DFT results

Formula; Space group; Case; Theory; Volume [Å³/atom]; lab value
Ti2CGe MAX phase; P63/mmc; +2% uniaxial strain along [0001]; r2SCAN meta-GGA; 13.5; -
hexagonal Au5Sr; P6/mmm; -; DFT (PBEsol); 20.7; volume = 21.10 Å³/atom (diffraction)
K2AgTaS4; Fddd; -; DFT (PBE); 29.2; volume = 27.69 Å³/atom (diffraction)
Ag4PdNiSn2; Pm; +3% biaxial strain in the (001) plane; LAK; 19.1; -
monoclinic Ag2In2S3Se; C2; -; PET-MAD-S 1.6 (machine-learned potential); 25.3; -
trigonal CGeSi2; P3m1; [0001] axis strained uniaxially by -3.6%; GFN1-xTB (tight binding); 16.3; -
Ca2ZnO3; Immm; +3.6% biaxial strain in the (001) plane; DFT (PBEsol); 13.0; -
rhombohedral BiLi2NbO6; R3; -; PET-MAD-S 1.6 (machine-learned potential); 11.0; -
Mg2GeSiO6; R3; -; DFT (PBEsol); 9.4; -
monoclinic CoMnO8W2; P2; [001] axis strained uniaxially by -0.75%; DFT (PBEsol); 10.8; -
monoclinic GeO7Sc2Si; Cm; -; DFT (PBEsol); 11.9; -
hexagonal MoSe2TaTe2; P-6m2; -; rev-vdW-DF2; 23.5; -
SnMgSeTe; R3m; -; DFT-LDA; 31.0; -
CoNi2Si6; P-3m1; -; GFN1-xTB (tight binding); 14.4; -
tetragonal Fe3Ni5Zn2; P4/mmm; (001) in-plane biaxial strain of -1.5%; PET-OMat-S (machine-learned potential); 11.4; -
hexagonal GeIr3Si2Ti3; P-6; -; DFT (PBEsol); 14.5; -
gamma-Ge3N4; Fd-3m; -; DFT (PBE); 10.3; -
paraelectric LiNbO3; R-3c; -; DFT-LDA; 10.4; volume = 10.29 Å³/atom (diffraction)
hcp Co; -; (0001) in-plane biaxial strain of +3.6%; DFT (PBEsol); 10.9; unstrained Co (P63/mmc): volume = 11.07 Å³/atom (diffraction)
orthorhombic MnTe; Cmc2_1; [010] axis strained uniaxially by -0.75%; PET-OMat-S (machine-learned potential); 32.3; unstrained MnTe (P63/mmc): volume = 25.25 Å³/atom (diffraction)
Sr2ZnBi2; Ibam; -; PET-OMat-S (machine-learned potential); 34.5; -
alpha-H2Mg; -; -; MS2; 10.0; volume = 10.27 Å³/atom (diffraction)
orthorhombic OSe2Y2; Pnma; -; DFT (PBEsol); 21.3; -
rhombohedral Ga2N4ScY; R3m; -; DFT (PBEsol); 11.1; -